In2CuAu2 (space group C2/m, No. 12) by DFT-LDA -> density of states within about 0.2 eV of the Fermi energy 0.297 states/eV per atom
Li2SrSnSe4 (space group I-42m) by GW (G₀W₀@HSE06) -> calculated bandgap 3.37 eV
GeSiO4 (space group F-43m, No. 216) by SevenNet-l3i5 (machine-learned potential) (remark: without LO-TO splitting) -> highest-frequency Γ mode without LO–TO splitting 1111 1/cm
AlRe8Ti3 (space group P3m1, No. 156) by r²SCAN -> calculated bandgap 0.00 eV
Pt5SSe8Te (space group P3m1, No. 156), +2% isotropic strain within the (0001) plane by rev-vdW-DF2 -> atomic volume 20.9 A^3/atom
LuSbO4 (space group I41/amd, No. 141) by HSE06+BSE (remark: doubtful) -> lowest direct exciton binding energy 0.636 eV, refractive index n at 589 nm with electron-hole interaction 2.009
CoSn4 (space group Ccce), on the lattice of AuSn4 by r²SCAN (remark: doubtful) -> density of states within about 0.2 eV of the Fermi energy 0.633 states/eV per atom
Fe2SrO6 (space group P63/mcm, No. 193), in the unit cell of SrRu2O6 by HSE -> calculated bandgap 0.98 eV
TaNb2Cr4Mo (space group Pmmm) by LAK (remark: doubtful: it includes the strain energy of another functional's geometry) -> enthalpy of formation 0.46 eV per atom
Mn2MgGeO6 (space group R3, No. 146), in the unit cell of MgMn2SnO6 by GGA-PBEsol (remark: doubtful: the gap is so narrow that the bands may be inverted) -> m_e* 1.57 m₀
V3Zn (space group Pm-3m), on the lattice of V3Ag by LAK -> magnetic moment per atom 0.51 μB per atom
CaGe2O5 (space group P-1, No. 2) by LC-ωPBE -> calculated direct band gap 10.37 eV
Zr4C3P (space group R-3m, No. 166) by PET-OMat-S (machine-learned potential) -> G_VRH 130.3 GPa, isotropic Young's modulus in the Voigt–Reuss–Hill (VRH) scheme 317.2 GPa, C11 351.0 GPa, C12 94.78 GPa, C13 114.1 GPa, C33 336.9 GPa
Zr2WRu3Si3 (space group Amm2), +3% biaxial strain in the (001) plane by SG4 -> density of states within about 0.2 eV of the Fermi energy 0.621 states/eV per atom, strain-induced change in total energy 28.23 meV/atom, average in-plane normal stress (+ tensile, − compressive) 9.505 GPa
monoclinic tungsten trioxide (space group P21/c, No. 14), +1.5% shear, axes [010] and [001] by GGA-PBEsol (remark: doubtful: the cells may differ in a second way, such as a distortion that only some of them made, so their differences needn't come from the stated change) -> τ 0.997 GPa
Ag2MgGeSe4 (space group Ama2, No. 40) by r²SCAN -> theoretical density 5.010 g/cc, average nearest-neighbor distance ⟨d_NN⟩ 2.479 Å, unit cell dimension a 8.902 Å, b lattice parameter 8.372 Å, lattice constant c 11.18 Å
Cd5Mg2Se2Te5 (space group R3m, No. 160) by GGA-PBEsol -> calculated direct band gap 0.434 eV
La2Te2S (space group R-3m, No. 166), +3% isotropic strain within the (0001) plane by PBE0-1/3 -> calculated bandgap 2.99 eV
CsBiS2 (space group R3m) by PET-MAD-S 1.6 (machine-learned potential) -> G_VRH 20.72 GPa, isotropic Young's modulus in the Voigt–Reuss–Hill (VRH) scheme 52.62 GPa, C11 63.11 GPa, C12 24.69 GPa, C13 23.58 GPa, C33 73.24 GPa
Cs2CdSbH (space group P21/m) by HSE12s -> calculated bandgap 1.92 eV
ZnRu2W (space group P4/mmm, No. 123) by PET-OMat-S (machine-learned potential) (remark: without LO-TO splitting) -> highest-frequency Γ mode without LO–TO splitting 209 1/cm
C10H6Se2 (space group P-1), at 1 GPa by HSE06+D3 -> calculated direct band gap 3.057 eV, harmonic average of the effective mass of holes over crystal directions 1.819 m₀
ZnRhSr2N (space group P4/mmm, No. 123) by PBEsol+DMFT -> highest long-lived on-site d-electron moment in the paramagnetic (PM) phase 0.046 μ_B, maximum short-time (τ = 0) d-shell moment 1.136 μ_B, quasi-particle mass in units of the bare band mass 1.032
C3H6N10Te3 (space group P1, No. 1), at p = 2 GPa by r²SCAN+D3(BJ) -> unit cell dimension a 3.889 Å, b lattice parameter 7.863 Å, lattice constant c 8.789 Å, theoretical density 3.606 g/cc, average nearest-neighbor distance ⟨d_NN⟩ 1.354 Å, d_avg (Te site to first-shell neighbours) 2.320 Å
CdLiBN2 (space group I-4m2, No. 119) by DFT-LDA -> calculated direct band gap 2.646 eV
hexagonal tungsten carbide (space group P-6m2, No. 187) by HSE -> atomic volume 10.3 A^3/atom [lab value: volume 10.38 Å³/atom (diffraction)]
C3H9ISn (space group P21/m, No. 11) by r²SCAN+D3(BJ) (remark: without LO-TO splitting) -> highest-frequency Γ mode without LO–TO splitting 3158 1/cm
NiCo4Ge2 (space group R-3m), -1.5% biaxial strain in the (0001) plane by GGA-PBEsol -> magnetic moment per atom 0.27 μB per atom
RuBaO4 (space group I41/amd, No. 141) by r²SCANh -> magnetic moment per atom 0.00 μB per atom
gadolinium dicarbide (space group C2/c, No. 15) by GGA-PBEsol -> density of states within about 0.2 eV of the Fermi energy 0.316 states/eV per atom, spin polarisation of the electronic states near the Fermi level -23.59 %, G_VRH 46.94 GPa, isotropic Young's modulus in the Voigt–Reuss–Hill (VRH) scheme 121.7 GPa, highest spin moment of any atom 6.840 μ_B, Voigt-Reuss-Hill Poisson ratio ν_VRH 0.296
bismuth disulfide (space group C2/m, No. 12), at p = 2 GPa by r²SCAN -> calculated direct band gap 1.577 eV
CaAsP2 (space group P-1) by r²SCAN -> transverse elastic wave velocity in the polycrystal 3.064 km/s, Debye temperature derived from elastic moduli 363.5 K